DFT results

At the SevenNet-0 (machine-learned potential) level, Mg$_3$P$_2$ (trimagnesium diphosphide) (Pn$\bar{3}$m) (biaxially strained by +1.5% in the (111) plane) shows a softest optical mode frequency at q = 0 (negative if unstable) of 74.87 cm⁻¹.
According to PET-MAD-S 1.6 (machine-learned potential), Cd$_6$SeTe$_5$ (Cmmm) has a ΔH$_f$ of -0.45 eV/atom.
According to rev-vdW-DF2, Na3HF2 (C2/m) (+1.6% uniaxial strain along [100]) has an electron effective mass of 1.03 mₑ.
According to DFT-LDA, CuAsCl$_4$ (C2/m) has a softest optical mode frequency at q = 0 (negative if unstable) of -53.02 cm⁻¹.
According to DFT (PBE), Na$_3$Ag$_2$F$_5$ (Immm) has a lattice parameter along the a axis of 3.377 Å, a unit-cell parameter b of 4.855 Å, a lattice parameter c of 17.45 Å, a theoretical density of 4.406 g/cm^3, an average nearest-neighbor distance of 2.375 Å and a shortest Na–neighbor distance in the first coordination shell of 2.307 Å.
According to PET-OMAD-S (machine-learned potential), Nb$_4$Zr$_2$C$_3$ (C2/m) has a bulk modulus K of 160 GPa.
At the DFT (PBE) level, HfTa$_3$Si$_3$Ge (Pm) shows a volume of 16.2 Å³/atom.
At the r2SCAN+SOC level, ZrTi$_4$N$_5$ (R$\bar{3}$m) (remark: doubtful: it includes the strain energy of another functional's geometry) shows a ΔH$_f$ of -1.91 eV/atom.
According to DFT (PBEsol), CdFeSe$_2$ (Cm) has a lattice parameter along the a axis of 7.013 Å, a unit-cell parameter b of 4.104 Å, a lattice parameter c of 7.102 Å, a theoretical density of 5.602 g/cm^3, an average nearest-neighbor distance of 2.446 Å and a β (conventional cell) of 108.9 deg.
At the DFT (PBE) level, a sheet of AsNbTe4 shows a D(E) averaged from about 0.2 eV below to about 0.2 eV above E$_F$ of 0.456 states/eV per atom.
According to DFT (PBEsol), CoPd (R-3m) (-1.5% uniaxial strain along [0001], other dimensions held) has an average nearest-neighbor distance of 2.585 Å, a shortest Pd–neighbor distance in the first coordination shell of 2.585 Å and a distance from Pd to its farthest first-shell neighbor of 2.642 Å.
At the BLYP level, CoNi$_3$Sn$_4$ (R3) shows a ΔH$_f$ of 0.18 eV/atom.
According to DFT (PBEsol), HfTiW$_2$Si$_4$ (Pm) has a volume of 14.7 Å³/atom.
According to PBE+D3(BJ), WMoS$_3$Se (P3m1) (biaxially strained by +2% in the (0001) plane) has a direction-averaged hole mass m$_h$ (harmonic mean) of 0.640 mₑ, an energy relative to the unstrained structure of 11.40 meV per atom and an average in-plane stress (σ$_{xx}$ + σ$_{yy}$)/2 (tensile > 0) of 5.146 GPa.
According to DFT (PBE), PtAg (P4/mmm) has an elastic modulus C$_{33}$ of 190.0 GPa and an elastic modulus C$_{44}$ of 49.94 GPa.
According to DFT (PBE), wurtzite gallium(III) phosphide (P6$_3$mc) (uniaxial strain ∥ [11$\bar{2}$0]: +2.4%) has a softest optical mode frequency at q = 0 (negative if unstable) of 76.32 cm⁻¹.
According to r2SCAN meta-GGA, CuInSn$_2$ (P$\bar{6}$m2) has a volume of 23.6 Å³/atom.
According to PBE0@PBE, gamma-indium(II) selenide (R3m) (uniaxial strain ∥ [0001]: +1%) has a calculated smallest valence-to-conduction band gap at the same k-point of 1.213 eV. Experiment gives unstrained InSe (rhombohedral, R3m) a smallest direct gap of 1.35 eV.
According to DFT (PBEsol), wurtzite cadmium(II) telluride (P6$_3$mc) (biaxially strained by -1% in the (0001) plane) has a volume of 33.5 Å³/atom. Experimentally, unstrained CdTe (F-43m) has a volume of 34.01 Å³/atom (diffraction).
At the PET-MAD-S 1.6 (machine-learned potential) level, HfTiO4 (I-4m2) (-2.4% biaxial strain in the (001) plane) shows an energy relative to the unstrained structure of 12.66 meV per atom and an average in-plane stress (σ$_{xx}$ + σ$_{yy}$)/2 (tensile > 0) of -6.559 GPa.
At the DFT (PBEsol) level, cubic SrVO$_3$ (Pm$\bar{3}$m) (spin-polarized, FM) (remark: doubtful: it includes the strain energy of another functional's geometry) shows a ΔH$_f$ of -2.87 eV/atom.
According to DFT (PBE), Al$_3$GaN$_4$ (Pm$\bar{3}$m) (external pressure of 4 GPa) has a calculated bandgap energy of 1.99 eV. In experiments on Al0.75Ga0.25N (alloy, wurtzite, P63mc), the band gap is 5.25 eV (film, 300 K, deep-UV photoluminescence).
According to r2SCAN meta-GGA, HgZnS$_2$ (P6$_3$mc) (uniaxially strained by +2.25% along [1$\bar{1}$00], zero transverse strain) has an electron effective mass of 0.10 mₑ.
At the Stillinger-Weber (force field) level, a 2D form of MoSSe (in-plane strain: +2.4%, biaxial) shows an energy relative to the unstrained structure of 13.01 meV per atom and an average in-plane stress (tensile positive) of 2.740 N/m.